## orthorhombic Mg3CdO4 (magnesium cadmium oxide) [Pmn21], Ga-on-Mg substitution (site 1 of 2), 1-in-12 replacement
AM05 results
calculated widest band gap in the vicinity of the Fermi level: 1.992 eV
calculated energy of the lowest unoccupied state relative to the highest occupied state: 0.000 eV

## cubic Mg3N2, Se-on-N substitution (site 1 of 2), 1-in-16 replacement
MS2 results
remark: doubtful: it includes the strain energy of another functional's geometry
substitutional energy: 1.74 eV

## monoclinic Pb2SeTe [C2/m], Al-on-Pb substitution (site 2 of 2), 1-in-18 replacement
DFT-r2SCAN results
remark: doubtful: the cells may differ in a second way, such as a distortion that only some of them made, so their differences needn't come from the stated change
calculated widest band gap in the vicinity of the Fermi level: 1.042 eV
expt.: undoped PbSe0.5Te0.5 (alloy, Fm-3m): band gap 0.3 eV (300 K, optical gap)

## hexagonal Sc3SnN2 (scandium tin nitride) [P63/mmc], neutral Sc antisite on the Sn site, cell size N_atoms = 36
DFT-PBEsol results
mean density of states in a window of roughly ±0.4 eV centred on EF: 0.402 states/eV per atom

## tetragonal BaPdZnSb2 (barium palladium zinc antimonide) [P4/nmm]
OFR2 results
mean density of states in a window of roughly ±0.2 eV centred on EF: 0.303 states/eV per atom

## tetragonal Ti-Mo-Ni compound Ti2MoNi9 [P4/mmm], Fe-on-Ni substitution (site 3 of 4), 1-in-36 replacement
DFT-PBEsol results
substitutional energy: -0.28 eV

## Ta2O5 [Cmmm], Rh substituting for Ta, 1 in 12
DFT-r2SCAN results
substitutional energy: 9.51 eV

## tetragonal Ti-Nb-Sn compound Ti2NbSn [P4/mmm], neutral Ti antisite on the Sn site, 32-atom cell, chemical potentials of the pure elements
PET-OMAD-S (machine-learned potential) results
defect formation energy: 1.68 eV